Simulation summary

When AlLaSrO₄ (I4mm) is calculated with HSE06@PBE, the computed smallest direct gap is 5.197 eV.

We ran DFT-PBE on Zn₄CrNb (P6₃/mmc) and found that its lattice constant a is 5.013 Å and its lattice constant c is 16.29 Å.

We ran PBE+D3(BJ) on 3R-MoSe₂ (R3m) (biaxial ε_∥ = +0.75%, (0001) plane) and found that its mean electron effective mass is 0.59 m_e. Experimentally, MoSe2 (1H monolayer, P63/mmc) has an electron mass of 0.8 m_e (monolayer, temperature dependence of Shubnikov-de Haas oscillation amplitude).

We ran DFT-PBEsol on Hg7ZnSe3Te5 (R3m) (+0.75% biaxial strain in the (0001) plane) and found that its strain normal to the (0001) plane is -0.609 %.

When Ti3Ga (P63/mmc) (on the lattice of Ti3Sn) is calculated with WC (remark: doubtful), the density of states within about 0.2 eV of the Fermi level is 0.879 states/eV per atom.

When Zr₃HfO₈ (Pmm2) (biaxial ε_∥ = +1%, (100) plane) is calculated with DFT-PBEsol, the mean electron effective mass is 0.81 m_e.

When Bi₂Sn₂Se₅ (Cm) is calculated with DFT-PBE, the formation energy is -0.4 eV/atom.

We ran PET-OMAD-S (machine-learned potential) on Pb2Zn2SeTe3 (R3m) and found that its volume is 34 Å³/atom.

When VNbO4 (Pc) (+0.8% biaxial strain in the (001) plane) is calculated with DFT-PBEsol, the net magnetic moment is 0.3 μB/atom.

We ran DFT-PBE on monoclinic NaOH (ε = +1.6% along [001], all other strain components zero) and found that its mean distance to the nearest neighbour is 1.427 Å, its shortest distance from O to its first shell of neighbours is 0.973 Å and its longest distance from O to its first shell of neighbours is 0.973 Å.

We ran PET-OMat-S (machine-learned potential) on Al₂GaSb₃ (Cmcm) and found that its volume is 29 Å³/atom.

We ran GFN1-xTB (tight binding) on LiPt₇ (Fm3̄m) (using the Pt₇Cu cell parameters) and found that its bulk modulus is 131 GPa.

When PtSe₂ (P3̄m1) (using the PtS₂ cell parameters) is calculated with vdW-DF-cx, the elastic constant C33 is 174.0 GPa, the elastic constant C44 is 107.8 GPa and the Poisson's ratio (Hill average) is 0.344. In experiments on PtSe2 (layered, P-3m1), the C33 is 31.8 GPa (film, low-frequency Raman and coherent phonon spectroscopy).

We ran DFT-PBEsol on cubic AlLaO₃ and found that its volume is 11 Å³/atom. Experimentally, AlLaO3 (Pm-3m) has a volume of 11.08 Å³/atom (diffraction).

When VTi₂NbS₈ (P2/m) is calculated with DFT-PBE, the net magnetic moment is 0.1 μB/atom.

When HgHF (F4̄3m) is calculated with DFT-PBE, the lowest optical phonon at the zone centre (negative if imaginary) is -369.8 cm⁻¹, the mean electronic relative permittivity is 10.85, the long-wavelength refractive index (mean over directions) is 3.294 and the birefringence (extraordinary less ordinary index) is 0.000.